DFT results

In the lab, undoped Ca3SiO (Imma) shows a band gap of 0.87 eV (powder, diffuse reflectance). HISS predicts that a Hf substitutional on Ca (10-fold site) in Ca3SiO (Imma, #74) (1 of 18 replaced) has a calculated widest band gap in the vicinity of the Fermi level of 0.421 eV and a calculated occupied-unoccupied gap of 0.000 eV.
PBEsol+DMFT gives V2Co (I4/mcm) a calculated electronic band gap of 0.0 eV.
DFT (PBEsol) predicts that MgY6Ru5 (Immm, #71) has a θ_D from elastic constants of 299.5 K.
r2SCAN meta-GGA gives Ca4Zn3In (I4/mmm, #139) (remark: doubtful) a density of states N(E) averaged over approximately E_F ± 0.4 eV of 0.592 states/eV per atom.
rVV10 predicts that a S substitutional on Se (site 1 of 4) in 4H(a)-tantalum diselenide (1 of 24 replaced) has a substitutional energy of -0.6 eV.
r2SCAN meta-GGA gives a neutral vacancy on the C sublattice in Hf4GaC2Se (P-6m2, #187) (32-site supercell) a density of states N(E) averaged over approximately E_F ± 0.4 eV of 0.311 states/eV per atom.
r2SCAN meta-GGA predicts that a Se substitutional on Te (next to 3 Cd and 1 Hg) in MgCd2Hg4Te7 (Cm, #8) (1 of 21 replaced) has a substitutional energy of -0.3 eV.
SevenNet-l3i5 (machine-learned potential) gives Ca2MgV2O8 (R-3m) a volume per atom of 13 Å³ per atom.
HSEsol predicts that Zn8CdSe9 (Cm, #8) (dopant pair: middle) has a calculated widest band gap in the vicinity of the Fermi level of 2.062 eV and a calculated occupied-unoccupied gap of 2.062 eV.
BEEF-vdW gives neutral O at an interstitial site in Nb3Ru5B2 (P4/mbm, #127) (40-site supercell) a density of states N(E) averaged over approximately E_F ± 0.4 eV of 0.351 states/eV per atom.
HSEsol predicts that a neutral vacancy on the Pt sublattice in Mg4Rh2PtAu (R-3m, #166) (32-site supercell) has a density of states N(E) averaged over approximately E_F ± 0.4 eV of 0.195 states/eV per atom.
r2SCAN meta-GGA predicts that a neutral vacancy on the Ga sublattice (site 2 of 6) in Ga6Al2NP7 (Pm, #6) (32-site supercell) (remark: doubtful) has a calculated widest band gap in the vicinity of the Fermi level of 0.773 eV.